Simulation summary

- NaLiCdO$_2$ (P3m1, No. 156): PBEsol (remark: doubtful) relative permittivity ε$_r$ (electronic contribution, averaged over directions) 4.504, static refractive index n(0) averaged over directions 2.122
- CsHSe (Pm, No. 6): r2SCAN+rVV10 (remark: without LO-TO splitting) highest-frequency Γ mode without LO–TO splitting 2321 cm^-1
- In$_3$Ga$_3$PAs$_5$ (Pmm2, No. 25): r2SCAN+SOC calculated E$_g$^dir 0.360 eV
- infinite-layer CaFeO$_2$ (P4/mmm, No. 123): r2SCAN+rVV10 cell volume per atom 11.7 Å³/atom; vs experiment: volume = 12.69 Å³/atom (diffraction)
- Cs$_3$PS$_3$ (R3m, No. 160), +0.75% uniaxial strain along [1-100]: LDA calculated band gap 2.23 eV
- Sc$_2$ZrZn$_3$ (P4/mmm, No. 123): vdW-DF-C09 (remark: doubtful: it includes the strain energy of another functional's geometry) heat of formation -0.40 eV/atom
- Li$_4$Mg$_2$ZnCdAs$_4$ (I$\bar{4}$2m, No. 121): r²SCAN electron band mass 0.13 m_0
- KGeSb (R3m, No. 160): r²SCAN electron band mass 0.08 m_0
- RuIr3O8 (R-3): LDA heat of formation -1.22 eV/atom
- TiZrC (P3m1, No. 156): HSE06 cell volume per atom 15.2 Å³/atom
- CrGaV$_2$O$_8$ (C2/m, No. 12): SevenNet-l3i5 (machine-learned potential) cell volume per atom 12.2 Å³/atom
- CaCuTeF (P4/nmm, No. 129): SCAN+rVV10 cell volume per atom 18.5 Å³/atom